{"compound": "PaBC", "space_group": "I41/amd", "method": "r²SCAN", "formation energy per atom [eV/atom]": -0.7}
{"compound": "SiI3", "space_group": "R-3", "method": "rev-vdW-DF2", "volume [Å³ per atom]": 41, "lab value": "volume 40.90 Å³/atom (173 K, diffraction)"}
{"compound": "Li7Rh", "space_group": "P63/mmc", "method": "r²SCAN", "magnetization M [Bohr magnetons per atom]": 0.0}
{"compound": "SnPbAs2", "space_group": "P3m1", "method": "r²SCAN", "bulk elastic modulus [GPa]": 32}
{"compound": "SnCdCu2Te4", "space_group": "I-42m", "method": "r²SCAN", "magnetization M [Bohr magnetons per atom]": 0.0}
{"compound": "double perovskite OsLuBa2O6", "method": "PBE", "crystal density [g/cc]": 8.38, "energy above the convex hull of competing phases [meV atom⁻¹]": -55, "energy of cohesion [eV/atom]": 5.99}
{"compound": "SmNaO2", "space_group": "Fd-3m", "method": "HSE06", "remark": "4f moments left out", "magnetization M [Bohr magnetons per atom]": 0.0}
{"compound": "MgV7H8", "space_group": "Fm-3m", "method": "PBE", "formation energy per atom [eV/atom]": -0.1}
{"compound": "CaHfO3", "space_group": "R-3", "method": "PBE", "magnetization M [Bohr magnetons per atom]": 0.0}
{"compound": "HfGeS", "space_group": "P4/nmm", "method": "r²SCAN", "crystal density [g/cc]": 9.02, "energy above the convex hull of competing phases [meV atom⁻¹]": -42, "energy of cohesion [eV/atom]": 5.58, "total DOS at the Fermi energy [per eV per atom]": 0.13, "lab value": "density 9.09 g/cm³ (tetragonal, X-ray density)"}
{"compound": "LiMn2OF3", "space_group": "I4mm", "method": "r2SCAN+U", "crystal density [g/cc]": 3.97}
{"compound": "SnPtScLi", "space_group": "F-43m", "method": "HSE06", "calculated direct gap Eg^dir [eV]": 1.77}
{"compound": "Rb4Co2F11", "space_group": "I4mm", "method": "r2SCAN+U", "crystal density [g/cc]": 3.75, "energy above the convex hull of competing phases [meV atom⁻¹]": 30}
{"compound": "ZnRh2O4", "space_group": "Fd-3m", "method": "TASK", "calculated energy band gap [eV]": 1.6, "lab value": "band gap 2.1 eV (normal spinel, approximate; ligand-field gap)"}
{"compound": "Ag3K2CsSb2", "space_group": "R-3m", "method": "HSE06", "volume [Å³ per atom]": 34}
{"compound": "In2FeMnO6", "space_group": "Pc", "method": "r2SCAN+U", "crystal density [g/cc]": 6.37, "energy above the convex hull of competing phases [meV atom⁻¹]": 46}